How well do first-principles methods describe C6H9BrN2S2 (C2/c)?

Volume. Calculations give 11.27 Å³/atom with r²SCAN+D3(BJ), 11.71 Å³/atom with MACE-MPA-0+D3(BJ) (machine-learned potential), 11.6 Å³/atom with HSE06+D3 and 11.31 Å³/atom with rVV10. In the lab it is 11.80 Å³/atom (291 K, diffraction).